Calculated properties

Ag5Cu (10-10) surface in P-3m1, 12.3 Å film
functional: DFT-r2SCAN
work function φ: 4.25 eV

Ga3Al3PSb5 in Pmm2
functional: r2SCAN0
computed largest gap near E_F: 1.798 eV
computed E_LUMO − E_HOMO: 1.798 eV

Ga4SeS3 in P-6m2, Pb substituting for Ga (site 4 of 4), 1 in 24
functional: r2SCAN+D3(BJ)
lattice constant a: 3.655 Å
c: 31.42 Å
mean dopant-site bond length (CN = 4): 2.715 Å
lattice volume change on a per-atom basis: 1.917 %

SrSnS2 in Pmn21, (100) surface, 6.2 Å film
functional: DFT-PBEsol
⟨d_NN⟩: 2.721 Å
slab thickness d between the centres of the outermost atoms: 4.076 Å
minimum interatomic distance: 2.614 Å

Na4In4AsP3 in P1
functional: SevenNet-l3i5 (machine-learned potential)
Hill-averaged shear modulus G_H: 11.60 GPa
Young's modulus E in the Hill approximation: 30.18 GPa
highest Gamma-point phonon wavenumber of the calculated cell: 248.0 cm^-1
NaInP–NaInAs mixing energy (C2/m endmembers as reference): -2.061 meV per atom
Hill-averaged Poisson ratio: 0.301
polycrystalline longitudinal sound velocity: 3.295 km/s

GaB5P6 in P3m1
functional: DFT-r2SCAN
formation energy per atom: -0.33 eV/atom

Y3CuO in Cmcm, neutral antisite Y on the Cu sublattice (Y_Cu), 30-atom cell
functional: DFT-r2SCAN
average nearest-neighbor outward relaxation at the defect site: 0.174 Å
max. displacement of host atoms: 0.195 Å

ZnTiNb2O8 in P2, Al on the Zn site (Al_Zn), 1 in 4
functional: DFT-PBEsol
ΔE_sub: -2.84 eV

ordered InAs0.5Sb0.5 (110) surface in Pmc21, 7.7 Å film
functional: DFT-r2SCAN
computed minimum direct energy gap: 1.084 eV
experiment: InAs0.5Sb0.5 (alloy, zinc blende, F-43m): band gap 0.11 eV (film, 5 K, magneto-infrared transmission)

pyrite-type PtP2 in Pa-3, neutral vacant P site (Vac_P), 24-atom cell, P-rich
functional: DFT-r2SCAN
formation energy: 3.77 eV

Rb2Ag2ZrSe2Te2 in C2, Ba substituting for Rb, 1 in 8
functional: DFT-HSE06
computed largest gap near E_F: 1.791 eV
computed E_LUMO − E_HOMO: 0.383 eV
largest local magnetic moment (spin contribution): 0.344 μB

Zr5TiN6 in P-3m1, neutral vacant N site (Vac_N) (site 2 of 3), 36-atom cell, from the pure elements
functional: DFT-r2SCAN
formation energy: 3.17 eV